First-principles data

Crystal; Symmetry; Functional; Result; experiment
iridium trisilicide; P6₃mc, no. 186; rVV10; formation energy 0.18 eV/atom; -
Cs2HgSe2; Pbam; rVV10; volume 40.7 Å³/atom; volume 39.83 Å³/atom (100 K, diffraction)